{"formula": "vanadium(III) oxyfluoride (VOF)", "sg": "Pnma, #62", "case": "(100) slab, 10.5 Å thin film", "xc": "HSE06", "calculated band gap [eV]": 3.03}
{"formula": "Ta3Nb4Co6", "sg": "R-3m, #166", "xc": "r2SCAN", "calculated band gap [eV]": 0.00}
{"formula": "TaPd(110) surface", "sg": "P4/mmm, #123", "case": "7.9 Å thin film", "xc": "PBEsol", "calculated band gap [eV]": 0.00}
{"formula": "CsHg2GaSe4", "sg": "I222", "xc": "LDA", "calculated band gap [eV]": 1.25}
{"formula": "RbCdBiBr6", "sg": "P312, #149", "xc": "DD-r2SCANH", "calculated band gap [eV]": 5.53}
{"formula": "RbCaCl3", "sg": "P4/mbm", "case": "(101) surface, 6.5 Å film", "xc": "HSE06", "calculated band gap [eV]": 5.61}
{"formula": "CuHg2BS4(100) surface", "sg": "I-4, #82", "case": "13.6 Å thin film", "xc": "HSE12+SOC", "calculated band gap [eV]": 1.49}
{"formula": "LaPdSb2(100) surface", "sg": "P4/nmm, #129", "case": "4.5 Å thin film", "xc": "HISS+SOC", "calculated band gap [eV]": 0.00}
{"formula": "Sc2VAsO8", "sg": "I-4m2, #119", "xc": "DSH", "calculated band gap [eV]": 6.18}
{"formula": "Li5Cu", "sg": "Amm2, #38", "xc": "HISS", "remark": "doubtful: it relaxed to a cell whose proportions differ from the given one's by over 8%", "calculated band gap [eV]": 0.00}
{"formula": "La2Ni2Ga(010) surface", "sg": "C2/c, #15", "case": "11.0 Å thin film", "xc": "EV93", "calculated band gap [eV]": 0.00}
{"formula": "Y2Pt3Cu", "sg": "P63/mmc", "case": "(10-10) surface, 4.7 Å film", "xc": "HISS", "calculated band gap [eV]": 0.00}
{"formula": "LaIrGe", "sg": "P63/mmc, #194", "xc": "HSE06", "calculated band gap [eV]": 0.00, "measured": "LaIrGe (tI12 (LaPtSi), I41md): band gap 0 eV (a metal, no gap)"}
{"formula": "TaMoS4", "sg": "Pc, #7", "case": "freestanding sheet, 2-layer", "xc": "HSE06+D3(BJ)", "calculated band gap [eV]": 0.00}
{"formula": "Zn2In3MnS8", "sg": "R-3m, #166", "xc": "r2SCAN", "calculated band gap [eV]": 0.00}
{"formula": "MgPb4S4Se(100) surface", "sg": "Imm2, #44", "case": "8.1 Å thin film", "xc": "HSE06", "calculated band gap [eV]": 2.06}
{"formula": "Ga2AlSb3", "sg": "Cmc21, #36", "xc": "r2SCAN+D3(BJ)-ATM", "calculated band gap [eV]": 0.73}
{"formula": "SbAsTe3", "sg": "Pnma", "case": "sheet, 1 layer", "xc": "sX-LDA", "calculated band gap [eV]": 0.88}
{"formula": "NpPd2Si2(100) surface", "sg": "I4/mmm, #139", "case": "4.0 Å thin film", "xc": "HSE06", "remark": "not the ground state", "calculated band gap [eV]": 0.00}
{"formula": "Sc6Te3S2", "sg": "C2, #5", "xc": "vdW-DF-cx", "calculated band gap [eV]": 0.00}
{"formula": "Rh2Sn", "sg": "Pnma", "case": "(110) surface, 8.4 Å film", "xc": "r2SCAN", "calculated band gap [eV]": 0.00}
{"formula": "La3Te2S(10-10) surface", "sg": "P-3m1, #164", "case": "11.2 Å thin film", "xc": "LDA", "calculated band gap [eV]": 0.00}
{"formula": "SrHgO2", "sg": "R-3m, #166", "xc": "LDA", "calculated band gap [eV]": 2.05}
{"formula": "rutile vanadium dioxide(110) surface", "case": "6.4 Å thin film", "xc": "HSE06", "remark": "doubtful", "calculated band gap [eV]": 1.90, "measured": "bulk VO2 (monoclinic M1, P21/c): band gap 0.6 eV"}
{"formula": "Fe3CoNi6(010) surface", "sg": "P21/m, #11", "case": "8.0 Å thin film", "xc": "HSE06", "calculated band gap [eV]": 0.00}
{"formula": "AuCuIn", "sg": "I4/mmm, #139", "xc": "vdW-DF-cx", "calculated band gap [eV]": 0.00}
{"formula": "Mn2Zr2CGe2(100) surface", "sg": "I4/mmm, #139", "case": "3.8 Å thin film", "xc": "PBEsol+DMFT", "calculated band gap [eV]": 0.00}
{"formula": "strontium tellurate (SrTeO4)", "case": "slab cut parallel to the (100) plane, thickness ≈ 8 Å, Se substituted for the outermost O", "xc": "HISS", "calculated band gap [eV]": 2.33}
{"formula": "AuCu2Sn4", "case": "slab cut parallel to the (0001) plane, approximately 9 Å thick, indexed in the ordered unit cell, with In on the outermost Sn sites", "xc": "HSEsol", "calculated band gap [eV]": 0.00}
{"formula": "Rb2CdO2", "sg": "Pbcn, #60", "xc": "HSE06", "calculated band gap [eV]": 2.55}
{"formula": "Ag2CrO2", "case": "slab cut parallel to the (10-10) plane, thickness ≈ 10 Å, Cu substituted for the outermost Ag", "xc": "PBEsol", "calculated band gap [eV]": 0.00}
{"formula": "Ti2TaSi6", "sg": "C222", "case": "(001) surface, 6.5 Å film", "xc": "HSE06", "calculated band gap [eV]": 0.00}